Calculated properties

1. (SF3)(BF4) [I23]: r2SCAN+rVV10 mean atomic volume 24.8 Å³/atom [experimental value: (SF3)(BF4) (Pnma): volume = 13.77 Å³/atom (diffraction)]
2. GeAs4 [R-3m]: rev-vdW-DF2 mean atomic volume 20.1 Å³/atom
3. Sr4PtSb2 (strontium platinum antimonide) [I-42d]: r²SCAN mean atomic volume 33.5 Å³/atom
4. Li2Ge2Te3 [R-3m]: HSE06+D3 mean atomic volume 23.4 Å³/atom
5. 1T-CrTe2 [P-3m1]: r²SCAN mean atomic volume 26.8 Å³/atom
6. Ca2HfTaO6 (calcium hafnium tantalum oxide) [P2_1/c]: r²SCAN mean atomic volume 12.4 Å³/atom
7. TeSeO4 [Pnma]: HSE mean atomic volume 16.6 Å³/atom [experimental value: TeSeO4 (P1): volume = 15.14 Å³/atom (diffraction)]
8. ZnSbAs [P4_12_12]: r²SCAN mean atomic volume 27.2 Å³/atom